Computed values

sodium silver chloride Na2AgCl3 (I4/mmm), (100) slab, 7.8 Å film; N12-SX; calculated E_gap: 3.71 eV
V (Pm-3n), (001) surface, 11.2 Å film; HSE06; calculated E_gap: 0.00 eV [experimental value: bulk V (Im-3m): band gap = 0 eV (a metal, no gap)]
barium calcium gold arsenide BaCaAu2As2 (P-3m1), (11-20) slab, 8.9 Å film; optB88-vdW; calculated E_gap: 0.00 eV
barium tin niobium oxide BaSnNb2O8 (C2/m), (100) slab, 9.0 Å film; HSE06; calculated E_gap: 2.85 eV